Computed values

Formula & Symmetry & Case & Method & Remark & Result & experiment \\
\hline
epsilon-Ag2V4O11 & C2/m & (001) surface, against: InP & DFT-r2SCAN & from the mean of two faces 0.7 eV apart & ionisation potential from a semi-local functional 6.74 eV; E_vac − E_CBM (semilocal DFT) 5.68 eV & - \\
Ca2WO5 & Pnma & (101) surface & band alignment in G0W0 (on r2SCAN's bands) & the crystal distorts in a learned potential & G₀W₀ ionisation potential (IP) 7.14 eV; electron affinity χ at the G_0W_0 level 2.41 eV & - \\
tetrapalladium sulfide & P-421c & (2 1 0)-oriented surface & RPBE & - & E_surf 0.81 J/m2 & - \\
Ag4In & Pnma & - & DFT-r2SCAN & - & ρ 10.02 g cm⁻³; decomposition energy ΔE_d (compound minus competing phases) 1 meV per atom; E_coh per atom 2.82 eV atom⁻¹; Fermi-level density of states 0.28 per eV per atom & - \\
Mn2Fe3Al4 & I4/mmm & elements: metals & DFT-r2SCAN & - & minimum swap energy ΔE_swap over pairs of unlike atoms 0.07 eV & - \\
La2Mn2Si2C & C2/m & - & DFT-r2SCAN & - & enthalpy of formation -0.54 eV atom⁻¹ & - \\
Y2CTe & R-3m & - & DFT-r2SCAN & - & enthalpy of formation -1.09 eV atom⁻¹ & - \\
CuMg2InSe4 & Cm & - & DFT-r2SCAN & - & net magnetic moment μ 0.00 μB per atom & - \\
KMgBO3 & P213 & (2 1 0)-oriented surface & DFT-r2SCAN & - & E_surf 0.80 J/m2 & - \\
Sc2RhIn & Fm-3m & (3 3 1)-oriented surface & DFT-r2SCAN & - & work function 3.87 eV & - \\
K8Li8Pb7MnF48 & P312 & - & PBE0 & - & V/N 16.5 Å3/atom & - \\
LaMgAg4 & Cmmm & - & DFT-r2SCAN & - & bulk modulus K 73 GPa & - \\
PbTb2I2 & P-3m1 & - & r2SCAN+rVV10 & 4f moments left out & net magnetic moment μ 0.00 μB per atom & - \\
Ba3Cr2S6 & R-3c & - & DFT-HSE06 & - & calculated band gap E_g 2.10 eV & - \\
Ga9Sb8N & P1 & - & DFT-r2SCAN & - & enthalpy of formation -0.16 eV atom⁻¹ & - \\
Fe4AlGe & P3m1 & spin polarisation off & DFT-r2SCAN & - & V/N 11.0 Å3/atom & - \\
La4Ti3O12 & R-3 & (0001)-oriented surface & HSE06, as a correction to r2SCAN+rVV10 & - & ionization potential from the HSE06 hybrid functional 6.15 eV; HSE06 electron affinity 1.59 eV & - \\
A15 trimolybdenum silicide & Pm-3n & - & DFT-r2SCAN & - & ρ 9.00 g cm⁻³; E_coh per atom 5.72 eV atom⁻¹; Fermi-level density of states 0.437 per eV per atom & density 8.97 g/cm³ (A15, from lattice constants, X-ray) \\
Fe4Co5 & I4/mmm & (1 1 0)-oriented surface & BEEF-vdW, on RPBE's structures & - & energy of adsorption E_ad of oxygen at the BEEF-vdW level -0.56 eV & - \\
PdIn26N27 & F-43m & - & DFT-HSE06 & - & calculated band gap E_g 0.34 eV & - \\
ScTaC & Pmmn & (0 0 1)-oriented surface & r2SCAN+rVV10 & - & E_surf 1.45 J/m2 & - \\
Fe21Al2B6 & Fm-3m & - & revTPSS & - & V/N 10.0 Å3/atom & - \\
β-magnesium pyrovanadate & - & - & DFT-r2SCAN & - & V/N 11.4 Å3/atom & volume 12.13 Å³/atom (diffraction) \\
Sr4Al6O13 & I-43m & - & DFT-r2SCAN & - & ρ 3.21 g cm⁻³; decomposition energy ΔE_d (compound minus competing phases) 40 meV per atom; E_coh per atom 6.12 eV atom⁻¹ & - \\